In the lab, SrTiO3 (Pm-3m) shows a band gap of 3.2 eV (298 K). Calculations on cubic perovskite strontium titanate with GW (G0W0 from PBE) yield a calculated band gap of 3.30 eV. With r2SCAN+SOC, we obtain for WSnO5 (space group Pmc21) (+2% axial strain along [001] at fixed cross-section) a calculated band gap of 1.66 eV. In experiments on unstrained PbF2 (CaF2 type, Fm-3m), the band gap is 5.0 eV (approximate). Calculations on PbF2 (space group P212121) (+4.5% shear strain between [100] and [010]) with B3LYP yield a calculated band gap of 5.86 eV. Calculations on ordered In0.25Ga0.25Al0.5N (space group P-6m2) with HSE06@PBE yield a calculated band gap of 2.52 eV. With PBE, we obtain for Al6AgTiMo (space group P2) (under 7.5 GPa pressure) a calculated band gap of 0.00 eV. With PBE, we obtain for Cr4FeMnS8 (space group F-43m) (remark: not the ground state) a calculated band gap of 0.00 eV. Calculations on ScInN2 (space group P4/mmm) with HSE06 yield a calculated band gap of 1.65 eV. Calculations on Zn2CdS3 (space group P3m1) (-2.4% isotropic strain within the (0001) plane) with PBE yield a calculated band gap of 1.35 eV. Calculations on ordered Mg2ZrSn0.5Si0.5N4 (space group P1) (lattice parameters set to Mg4Ge2SnSiN8 values) with HSE06@PBE yield a calculated band gap of 3.96 eV. As measured, KTaO3 (perovskite, Pm-3m) has a band gap of 3.5 eV. With PBE, we obtain for KTaO3 (potassium tantalate) (space group R-3) a calculated band gap of 4.63 eV. Measurements on Al5C3N (alloy, P63/mmc) find a band gap of 2.2 eV. Calculations on Al5C3N (space group P63/mmc) with PBE0@PBE yield a calculated band gap of 3.06 eV. With PBEsol, we obtain for TiCa2SiO6 (space group P4/mmm) (-0.5% [110] uniaxial strain) a calculated band gap of 1.76 eV. Calculations on WTiCu2O6 (space group R3) with HSE06 yield a calculated band gap of 1.40 eV. With revTPSS, we obtain for MgSrOS (space group R3m) a calculated band gap of 2.37 eV. Measurements on PtS (P42/mmc) find an optical gap of 0.8 eV (298 K). With GW (G0W0 from PBE), we obtain for PtS (platinum(II) sulfide) (space group P42/mmc) a calculated band gap of 1.21 eV. With PBE0, we obtain for ordered Ge0.125Si0.875 (space group P-4m2) (-3% isotropic strain within the (001) plane) a calculated band gap of 1.47 eV.